{"compound": "chalcopyrite copper aluminum selenide", "system": "Br_{Se} center, 1/16 substitution", "method": "r²SCAN", "cell length a [angstrom]": 5.639, "unit-cell parameter c [angstrom]": 11.08, "mean dopant-site bond length (CN = 4) [angstrom]": 3.155, "relative change in volume per atom [%]": 1.836}
{"compound": "triclinic ordered HfTa1.5Nb0.5C3", "space_group": "P-1, No. 2", "method": "r²SCAN", "cell length a [angstrom]": 3.196, "length of lattice vector b [angstrom]": 5.543, "unit-cell parameter c [angstrom]": 8.438}
{"compound": "Ga4Al4AsSb7", "space_group": "Cm", "system": "Ge substituting for Al (site 4 of 4), 1 in 12", "method": "r²SCAN", "cell length a [angstrom]": 14.30, "length of lattice vector b [angstrom]": 4.336, "unit-cell parameter c [angstrom]": 14.91, "mean dopant-site bond length (CN = 4) [angstrom]": 2.662, "relative change in volume per atom [%]": 0.524}
{"compound": "trigonal ordered Ba0.5Sr0.5PdZn", "space_group": "P-3m1, No. 164", "method": "r²SCAN", "cell length a [angstrom]": 4.431, "unit-cell parameter c [angstrom]": 8.926}
{"compound": "titanite-type CaGe2O5", "space_group": "C2/c, No. 15", "method": "HSE", "cell length a [angstrom]": 6.584, "length of lattice vector b [angstrom]": 8.779, "unit-cell parameter c [angstrom]": 6.908}
{"compound": "trigonal Al1 As4 In5 P2", "space_group": "P3m1, No. 156", "method": "r²SCAN", "cell length a [angstrom]": 4.208, "unit-cell parameter c [angstrom]": 20.82}
{"compound": "orthorhombic Cr1 In1 Pd6", "space_group": "Pmmm, No. 47", "system": "Mg_{In} center, 1/4 substitution", "method": "GGA-PBEsol", "cell length a [angstrom]": 3.895, "length of lattice vector b [angstrom]": 3.901, "unit-cell parameter c [angstrom]": 7.790, "mean dopant-site bond length (CN = 12) [angstrom]": 2.785, "relative change in volume per atom [%]": -0.636}
{"compound": "tetragonal Ag1 Ni2 Sc1", "space_group": "P4/mmm, No. 123", "method": "r²SCAN", "cell length a [angstrom]": 3.972, "unit-cell parameter c [angstrom]": 3.577}
{"compound": "tetragonal Ag4 La5 Zn1", "space_group": "P4/mmm, No. 123", "method": "r²SCAN", "cell length a [angstrom]": 3.809, "unit-cell parameter c [angstrom]": 18.95, "mass density [g/cc]": 7.199, "mean nearest-neighbour (NN) spacing [angstrom]": 3.282, "average bond length from Zn to its 8 closest atoms [angstrom]": 3.235}
{"compound": "cubic Ge1 Pt1 Rh1", "space_group": "F-43m, No. 216", "system": "Pd_{Rh} center, 1/8 substitution", "method": "r²SCAN", "cell length a [angstrom]": 5.761, "mean dopant-site bond length (CN = 4) [angstrom]": 2.531, "relative change in volume per atom [%]": 0.408}
{"compound": "tetragonal Ba1 Ca4 Mg1", "space_group": "P4/mmm, No. 123", "system": "Sn_{Mg} center, 1/4 substitution", "method": "r²SCAN", "cell length a [angstrom]": 4.052, "unit-cell parameter c [angstrom]": 15.43, "mean dopant-site bond length (CN = 8) [angstrom]": 3.355, "relative change in volume per atom [%]": -1.186}
{"compound": "tetra-auricupride (AuCu)", "method": "r²SCAN", "cell length a [angstrom]": 2.869, "unit-cell parameter c [angstrom]": 3.527, "measured": "a = 2.8, c = 3.67 Å (X-ray diffraction)"}
{"compound": "monoclinic ordered AlAs0.6Sb0.4", "space_group": "Cm, No. 8", "system": "Bi_{Sb} center (site 1 of 2), 1/6 substitution", "method": "r²SCAN", "cell length a [angstrom]": 13.78, "length of lattice vector b [angstrom]": 4.163, "unit-cell parameter c [angstrom]": 10.21, "mean dopant-site bond length (CN = 4) [angstrom]": 2.691, "relative change in volume per atom [%]": 0.511}
{"compound": "LaAg8Cu4", "space_group": "C2/m", "method": "r²SCAN", "cell length a [angstrom]": 10.56, "length of lattice vector b [angstrom]": 9.214, "unit-cell parameter c [angstrom]": 5.179}
{"compound": "monoclinic scandium orthoniobate", "space_group": "C2/m, No. 12", "method": "HSE", "cell length a [angstrom]": 12.85, "length of lattice vector b [angstrom]": 3.890, "unit-cell parameter c [angstrom]": 6.830}
{"compound": "tetragonal Se4 V5", "space_group": "I4/m, No. 87", "system": "Si_{V} center (12-fold site), 20% Si-doped", "method": "r²SCAN", "cell length a [angstrom]": 9.824, "unit-cell parameter c [angstrom]": 3.237, "mean dopant-site bond length (CN = 12) [angstrom]": 2.616, "relative change in volume per atom [%]": 8.959}